Within TM, NbTi₂C₂ (space group C2/c) (remark: doubtful: it includes the strain energy of another functional's geometry) is found to have a formation enthalpy of -0.77 eV/atom.
Within vdW-DF3-opt2, HfMoGa (space group I4mm) is found to have a formation enthalpy of -0.22 eV/atom.
ordered PbS₀.₂₅Se₀.₇₅ (space group R3m) was studied in SCAN (remark: doubtful: it includes the strain energy of another functional's geometry), where its formation enthalpy equals -0.42 eV/atom.
Within RPA@r²SCAN, RuTi₅ (space group Cmmm) is found to have a formation enthalpy of -0.22 eV/atom.
Sn₃In₃Sr₂BaH₃ (space group R3) was studied in PBEsol, where its formation enthalpy equals -0.45 eV/atom.
Within r²SCAN+D3(BJ)-ATM, GaAl3BAs5 (space group R3m) is found to have a formation enthalpy of -0.34 eV/atom.
Within SCAN+rVV10, CdGe₂Cl₆ (space group C2/m) is found to have a formation enthalpy of -1.05 eV/atom.
orthorhombic Sb₂Se₃ was studied in r²SCAN+D3(BJ), where its formation enthalpy equals -0.29 eV/atom. Experiment gives it a formation enthalpy of -128 kJ/mol (at 298.15 K, by direct synthesis calorimetry).
Within SevenNet-l3i5 (machine-learned potential), RuNb₅ (space group P4/mmm) is found to have a formation enthalpy of -0.12 eV/atom.
Within LDA, WO₂ (space group I4/mmm) (remark: doubtful: it includes the strain energy of another functional's geometry) is found to have a formation enthalpy of -1.85 eV/atom. Experiment gives WO2 (P21/c) a formation enthalpy of -589.9 kJ/mol.
Within PBEsol, In3Ga4Sb7 (space group R3m) is found to have a formation enthalpy of -0.08 eV/atom.
Within r²SCAN+rVV10, Pd₆YSi (space group P4/mmm) (remark: doubtful: it includes the strain energy of another functional's geometry) is found to have a formation enthalpy of -0.63 eV/atom.
Within HSE06, Pd7Zn (space group Fm-3m) (remark: doubtful: it includes the strain energy of another functional's geometry) is found to have a formation enthalpy of -0.24 eV/atom.
Within PBEsol, ZnCaSi₂N₄ (space group I4̄) is found to have a formation enthalpy of -1.05 eV/atom.
Mo₂WV₂ (space group R3̄m) was studied in HSE06 (remark: doubtful: it includes the strain energy of another functional's geometry), where its formation enthalpy equals -0.13 eV/atom.
Within HSE06, AuTa₂Zr₂ (space group I4/mmm) (remark: doubtful: it includes the strain energy of another functional's geometry) is found to have a formation enthalpy of -0.21 eV/atom.
Within PBEsol, InPdO₂ (space group P6₃/mmc) is found to have a formation enthalpy of -0.97 eV/atom.
Within PBEsol, CdAu₂Zr₃ (space group P4/mmm) is found to have a formation enthalpy of -0.41 eV/atom.
SrNaSeCl (space group R3m) was studied in MS2, where its formation enthalpy equals -1.97 eV/atom.
Within vdW-DF-C09, ordered Sr₀.₅Ca₀.₅Ir₂Ge₂ (space group Cmmm) is found to have a formation enthalpy of -0.63 eV/atom.
RuP₄ (space group C222₁) was studied in PBEsol, where its formation enthalpy equals -0.50 eV/atom.
Within rVV10, NiSe₆Br₂ (space group P1̄) is found to have a formation enthalpy of -0.19 eV/atom.
GaMn₃ (space group Fm3̄m) was studied in LDA, where its formation enthalpy equals -0.02 eV/atom.
Ga₂Pt₃Ba (space group P6/mmm) was studied in HSE06 (remark: doubtful: it includes the strain energy of another functional's geometry), where its formation enthalpy equals -0.95 eV/atom.